We ran r2SCAN meta-GGA on Ir2Nd5O12 (C2/m, monoclinic) (remark: 4f levels left out) and found that its calculated minimum vertical gap between the valence and conduction bands is 0.30 eV and its calculated Eg (with SOC) is 0.33 eV.
When V4Zn2O9 (P1, triclinic) is calculated with r²SCAN+U+rVV10, the calculated minimum vertical gap between the valence and conduction bands is 0.31 eV.
We ran HSE06 hybrid DFT on Al2Cu2Te3Se (C2, monoclinic) and found that its calculated minimum vertical gap between the valence and conduction bands is 2.04 eV and its calculated Eg (with SOC) is 1.88 eV.
When Y3Cu3Sb4 (I-43d) is calculated with r²SCAN+rVV10, the calculated minimum vertical gap between the valence and conduction bands is 0.48 eV.
We ran HSE06 hybrid DFT on Al2ZnGeN4 (Pmn21, orthorhombic) and found that its calculated minimum vertical gap between the valence and conduction bands is 4.46 eV.
When Bi2GeTe4 (R-3m, rhombohedral) is calculated with r²SCAN+D4, the calculated minimum vertical gap between the valence and conduction bands is 0.94 eV. In the lab, it shows a band gap of 0.2 eV (0 K).
When Sr4Se3S (R-3m, rhombohedral) is calculated with HSE06 hybrid DFT, the calculated minimum vertical gap between the valence and conduction bands is 3.70 eV and the calculated Eg (with SOC) is 2.96 eV.
When WTi3Bi6O18 (P1, triclinic) is calculated with HSE06 hybrid DFT, the calculated minimum vertical gap between the valence and conduction bands is 3.75 eV and the calculated Eg (with SOC) is 3.51 eV.
We ran HSE06 hybrid DFT on Sn2Ge3Te5 (R3m) and found that its calculated minimum vertical gap between the valence and conduction bands is 0.55 eV.
We ran HSE06 hybrid DFT on pyrite-type SnO2 (Pa-3) and found that its calculated minimum vertical gap between the valence and conduction bands is 2.79 eV, its calculated Eg (with SOC) is 2.68 eV, its ρ is 7.61 g/cm³ and its formation energy with respect to competing phases is 115 meV/atom. In experiments on SnO2 (P42/mnm), the band gap is 3.6 eV (300 K, optical). In experiments on SnO2 (tetragonal, P42/mnm), the density is 7 g/cm³.
We ran HSE06 hybrid DFT on PtCuSbS2 (Cmc21, orthorhombic) and found that its calculated minimum vertical gap between the valence and conduction bands is 1.03 eV and its calculated Eg (with SOC) is 0.40 eV.
We ran HSE06 hybrid DFT on BaSiP2 (I-42d, tetragonal) and found that its calculated minimum vertical gap between the valence and conduction bands is 1.51 eV and its calculated Eg (with SOC) is 1.51 eV.